DFT results

When the (110) face of CrB-type YGe (12.0-Å-thick slab) is calculated with r2SCAN meta-GGA, the electronic density of states near the Fermi level (within about 0.2 eV) is 0.588 states/eV per atom.

When tetragonal GeC3 (space group P-4m2) is calculated with DFT (PBE), the max. Γ phonon freq. (computed cell) is 1012 1/cm.

We ran DFT (PBEsol) on a Ga-on-Si substitution (site 1 of 3) in 6H-silicon carbide (sublattice concentration 1/24) and found that its theoretical largest spacing between adjacent energy levels near the Fermi level is 1.645 eV and its theoretical occupied-unoccupied gap is 0.000 eV. Experimentally, undoped SiC (6H, P63mc) has a band gap of 3.02 eV (low temperature).

When the (11-20) surface of LiBiO3 (space group R-3c) (10.8 Å film) is calculated with DFT-LDA, the ionisation energy is 7.63 eV.

We ran DFT (PBE) on a nanosheet of PdNb2SeS5 (remark: doubtful) and found that its work function is 5.35 eV.

When the (11-20) face of trigonal GaAlAsSb (space group P3m1) (8.5-Å-thick slab) is calculated with r²SCAN+D3(BJ), the ionisation energy is 5.32 eV.

We ran DFT (PBEsol) on the (10-10) face of wurtzite gallium(III) nitride (11.0-Å-thick slab) and found that its average nearest-neighbor distance is 1.892 Å, its height difference between the highest and lowest nuclei in the film is 9.176 Å and its minimum distance between any two atoms is 1.813 Å.

We ran MACE-MPA-0 (machine-learned potential) on the (100) face of tetragonal ZrCoNiSi2 (space group I-4m2) (7.4-Å-thick slab) and found that its E_surf is 2.10 J/m^2.

We ran PET-OMAD-S (machine-learned potential) on neutral antisite Ti on the Ga sublattice in hexagonal Ti4GaAlC2 (space group P-6m2) (relative to the pure elements, supercell of 32 atoms) and found that its ΔEf is 1.29 eV.

When a nanosheet of rhombohedral AsSbSTe2 (space group R3m) (3 ML) is calculated with GLLB-SC, the theoretical Eg (direct) is 0.810 eV.

When neutral antisite Se on the Pt sublattice in 1T-platinum diselenide (space group P-3m1) (27-atom supercell at -1.5% equibiaxial strain parallel to (0001), Pt-rich growth conditions) is calculated with PBE+D3(BJ), the ΔEf is 2.07 eV.

When Zn substituting for Ga in InGa3As4 (space group P-43m) (1 in 12) is calculated with r2SCAN meta-GGA, the a is 5.774 Å, the avg. dopant–NN distance (4 neighbors) is 2.457 Å and the relative change in mean atomic volume is -0.261 %.

We ran DFT (PBEsol) on a Cl-on-S substitution (site 2 of 3) in hexagonal Na2Sr2CS (space group P-6) (sublattice concentration 1/6) and found that its a is 7.195 Å, its lattice parameter c is 8.726 Å, its avg. dopant–NN distance (9 neighbors) is 3.139 Å and its relative change in mean atomic volume is 1.074 %.

We ran DFT (PBE) on orthorhombic MgYRu (space group Cmcm) and found that its electronic density of states near the Fermi level (within about 0.4 eV) is 0.922 states/eV per atom.

We ran PET-OMat-S (machine-learned potential) on the (100) face of alpha-PbO2-type titania (6.8-Å-thick slab) and found that its E_surf is 1.06 J/m^2. Experimentally, TiO2 (rutile, P42/mnm) has a mean surface energy of 2.2 J/m² (surface enthalpy).

When an O-on-N substitution (site 3 of 3) in trigonal GaAl5N6 (space group P31m) (with 16.7% oxygen) is calculated with r2SCAN meta-GGA, the theoretical largest spacing between adjacent energy levels near the Fermi level is 3.579 eV and the theoretical occupied-unoccupied gap is 0.000 eV.

We ran DFT (PBE) on a C-on-N substitution (site 3 of 4) in trigonal GaIn3N4 (space group P3m1) (with 25% carbon) (remark: doubtful) and found that its net spin magnetisation per cell is 0.196 Bohr magnetons and its largest local spin magnetic moment μ_spin is 0.052 Bohr magnetons.

We ran r2SCAN meta-GGA on triclinic In4Ga2As3P3 (space group P1) and found that its average distance from As to its 4 nearest neighbors is 2.577 Å.

When trigonal Ti2HfCN2 (space group P-3m1) is calculated with DFT-LDA, the a is 3.068 Å and the lattice parameter c is 7.409 Å.

We ran HSE06@PBE on a neutral Ga monovacancy (4-fold site) in triclinic GaAlO3 (space group P1) (30-atom simulation cell) and found that its theoretical largest spacing between adjacent energy levels near the Fermi level is 2.764 eV, its theoretical occupied-unoccupied gap is 0.215 eV, its net spin magnetisation per cell is 3 Bohr magnetons and its largest local spin magnetic moment μ_spin is 0.443 Bohr magnetons. When GaAlO3 (alloy, R-3c) is measured, the band gap is 6.45 eV (film, XPS energy-loss onset).

When a slab model of the (0001) surface of Ti (titanium) (thickness ≈ 9 Å) is calculated with r2SCAN meta-GGA, the electronic density of states near the Fermi level (within about 0.2 eV) is 1.603 states/eV per atom.

We ran DFT (PBEsol) on orthorhombic HfTi3N2 (space group Amm2) and found that its formation enthalpy is -1.44 eV per atom.

When a neutral O monovacancy (site 5 of 8) in triclinic SiO2 (silicon dioxide) (space group P1) (24-atom simulation cell) is calculated with DFT-LDA, the theoretical largest spacing between adjacent energy levels near the Fermi level is 4.612 eV and the theoretical occupied-unoccupied gap is 4.612 eV. Experiment gives undoped SiO2 (amorphous, fused silica) a band gap of 9.0 eV (298 K).

We ran r²SCAN+D3(BJ) on a sheet of SnGeS4 (space group I41/a) (3 layers) and found that its E_vac − E_CBM is 4.58 eV.

We ran DFT (PBEsol) on a nanosheet of ZnIn2S4 (indium zinc sulfide) (remark: doubtful) and found that its work function is 6.63 eV.

We ran PBE0@PBE on the (010) face of monoclinic Li2AgBr3 (space group C2/m) (18.0-Å-thick slab) and found that its ionisation energy is 7.19 eV.

We ran MEAM (force field) on monoclinic MnFe6 (space group C2/m) (remark: without LO-TO splitting) and found that its highest-frequency Γ mode without LO–TO splitting is 248 1/cm.

We ran r2SCAN meta-GGA on the (100) surface of tetragonal Fe2As (space group P4/nmm) (7.3 Å film) and found that its net magnetization is 1.88 μB per atom.

We ran r2SCAN meta-GGA on the (100) face of delta′-dititanium nitride (10.3-Å-thick slab) and found that its work function is 3.25 eV.

We ran SevenNet-l3i5 (machine-learned potential) on a neutral Ge monovacancy in orthorhombic SnGeO4 (space group Cmmm) (relative to the pure elements, supercell of 24 atoms) and found that its ΔEf is 11.06 eV.

We ran DFT (PBE) on LaB6 (space group Pm-3m) and found that its formation enthalpy is -0.56 eV per atom. Experimentally, it has a formation enthalpy of -400 kJ/mol (cubic hexaboride).

We ran PET-OMat-S (machine-learned potential) on a neutral Al vacancy (site 1 of 2) in InAlN2 (space group P3m1) (32-atom cell, from the pure elements) and found that its ΔEf is 7.68 eV.